Calculated properties

formula, symmetry, theory, bulk modulus [GPa], measured
tetragonal GaN2Y, P-4m2, PET-MAD-S 1.6 (machine-learned potential), 140, -
orthorhombic N2TiVW2, C222, PET-OMat-S (machine-learned potential), 223, -
tetragonal In5P4Sb, I-4, MACE-MPA-0 (machine-learned potential), 62, -
Ba2CoWO6, Fm-3m, PBEsol, 149, -
wurtzite SZn, P6_3mc, PBEsol+D3, 94, bulk modulus 76 GPa (single crystal)
trigonal Ge3SSeTe, P3m1, PET-OMat-S (machine-learned potential), 34, -
tetragonal GeHfS8SiZr, I-4, MACE-MPA-0 (machine-learned potential), 92, -
Co8GeSi7, Cm, MACE-MPA-0 (machine-learned potential), 177, -